Compound	Space group	Case	Functional	Volume [Å³/atom]	measured
In2Ga2AlAs3P2	Cm	-	r²SCAN	24	-
In2AlP2Sb	P3m1	-	PET-OMat-S (machine-learned potential)	27	-
V4Cr	I4/m	-	r²SCAN	13	-
Y3PtAl3Sn2	P-62m	-	MACE-MPA-0 (machine-learned potential)	22	-
HfCoZn	Cmcm	-	PBEsol	15	-
Ta2VMoC4	R3m	-	SevenNet-l3i5 (machine-learned potential)	11	-
Tl2SnMg2Te4	C2/m	-	HSE06	34	-
ZnN6	P2_1/c	biaxially strained by -1% in the (001) plane	rVV10	14	-
CIN	R3m	under 4 GPa	HSE06+D3	21	-
TiCoMo	Imma	-	r²SCAN	14	-
MgHg6Se5Te2	R3m	biaxially strained by -2.4% in the (0001) plane	PBEsol	29	-
SiTe2 (silicon ditelluride)	Ibam	biaxially strained by -1.5% in the (001) plane	HSE06+D3(BJ)	30	-
LaOF (lanthanum oxyfluoride)	P4/nmm	-	HSE06	14	volume = 16.32 Å³/atom (diffraction)
zinc blende beryllium selenide	-	biaxially strained by +1.6% in the (110) plane	LDA	17	-
CaInVF6	P312	-	SevenNet-l3i5 (machine-learned potential)	19	-
Al4CN2O	I-42m	-	r²SCAN	11	-
MgCuPdAu	Pmmm	-	PBEsol	15	-
L12 TiRh3	-	+1.5% strain applied along the [111] axis	PBEsol	14	unstrained TiRh3 (Pm-3m): volume = 13.96 Å³/atom (diffraction)
Pt3Co	Pm-3m	-	HSE06	15	volume = 14.06 Å³/atom (diffraction)
NbWPt2	Pmmm	-	r²SCAN	16	-
BaPt3Cu2	P6/mmm	-	HSE06	18	-
ordered AlP0.5As0.5	P-4m2	under 2 GPa	MS1	21	-
ordered BaS0.25Se0.75	Cmmm	biaxially strained by +1.2% in the (100) plane	PET-OMAD-S+D3(BJ) (machine-learned potential)	34	-
B2AsSb	R3m	-1.5% strain applied along the [1-100] axis	LDA	15	-